Task: estimate the DFT (r2SCAN) result for a sheet of ReVS4 (-2% in-plane biaxial strain) (remark: doubtful).
Answer: hole mass (harmonic mean over directions) 1.545 m_e

Q: What does DFT-PBEsol give for PbTaSe2 (space group P-6m2) (-1% [11-20] uniaxial strain)?
A: The lattice constant a is 3.420 Å, the lattice constant c is 9.354 Å, the density is 9.635 g/cm³, the mean distance to the nearest neighbour is 2.683 Å, the shortest distance from Pb to its first shell of neighbours is 3.016 Å and the longest distance from Pb to its first shell of neighbours is 3.016 Å.
When unstrained PbTaSe2 (P-6m2) is measured, a = 3.447, c = 9.353 Å (295 K, powder X-ray diffraction).

Task: estimate the DFT-PBEsol result for SnSi6C7 (space group R3m) (+2% biaxial strain in the (0001) plane).
Answer: hole mass (harmonic mean over directions) 0.626 m_e, energy relative to the unstrained cell 13.86 meV/atom and mean in-plane stress, positive in tension 9.704 GPa

Q: What does WC give for Ti2HfC3 (space group P-3m1)?
A: The energy of formation is -1.0 eV/atom.

Q: What does DFT-PBEsol give for Sn2Ge3Se5 (space group C2/m) (-1% isotropic strain within the (001) plane)?
A: The calculated band gap is 0.0 eV.
In experiments on Sn0.40Ge0.60Se (Pnma), the band gap is 1.05 eV (nanostructure, diffuse reflectance).

Task: estimate the DFT-PBE result for Ge3Sn (space group P-4m2) (remark: doubtful).
Answer: density of states within about 0.2 eV of the Fermi level 0.065 states/eV per atom

Task: estimate the DFT-PBEsol result for Rb2Ni3S4 (space group Fmmm).
Answer: volume 22 Å³/atom

Q: What does MACE-MPA-0 (machine-learned potential) give for CuPt-ordered GaInSb2 (at a pressure of 8 GPa)?
A: The lowest optical phonon at the zone centre (negative if imaginary) is 23.32 cm⁻¹.

Task: estimate the SevenNet-l3i5 (machine-learned potential) result for ZrCdCSe (space group P3m1) (+2% [0001] uniaxial strain).
Answer: volume 24 Å³/atom

Task: estimate the DFT-PBEsol result for IrNbSi (space group Pnma).
Answer: density of states within about 0.4 eV of the Fermi level 0.392 states/eV per atom

Task: estimate the DFT-PBEsol result for MnKCsF4 (space group I4mm).
Answer: calculated band gap 1.5 eV

Q: What does DFT (r2SCAN) give for cotunnite (PbCl2) (space group Pnma) (+3% isotropic strain within the (001) plane) (remark: doubtful)?
A: The hole mass (harmonic mean over directions) is 4.205 m_e.

Q: What does PET-MAD-S 1.6 (machine-learned potential) give for ZrHfGe2O8 (space group I-4)?
A: The volume is 10 Å³/atom.

Q: What does DFT (r2SCAN) give for Al3ScO6 (space group R3) (+2.4% [0001] uniaxial strain)?
A: The energy relative to the unstrained cell is 5.672 meV/atom and the uniaxial stress, positive in tension is 8.130 GPa.

Q: What does DFT-PBE give for In9Co2K (space group P6/mmm) (at a pressure of 0.5 GPa)?
A: The change in volume is -1.007 %.

Task: estimate the DFT (LDA) result for CeAg2As2 (space group P-3m1) (-1.5% isotropic strain within the (10-10) plane).
Answer: calculated smallest direct gap 0.451 eV